Computed values

spinel cobalt chromite (space group Fd-3m, cubic), on the r2SCAN+U structure by hybrid DFT (HSE06) (remark: on the structure from r²SCAN+U, of the electrons alone, at long wavelengths) → real part of the refractive index 2.17, birefringence δ 0.000
B2 LuIr by LAK → volume 19.4 Å^3/atom [experimental value: volume 18.50 Å³/atom (diffraction)]
Heusler Co2TiGa by rVV10 → spin magnetic moment of Co 0.62 Bohr magnetons
CsCl-type YAg by rVV10 → volume 24.4 Å^3/atom [experimental value: volume 23.52 Å³/atom (diffraction)]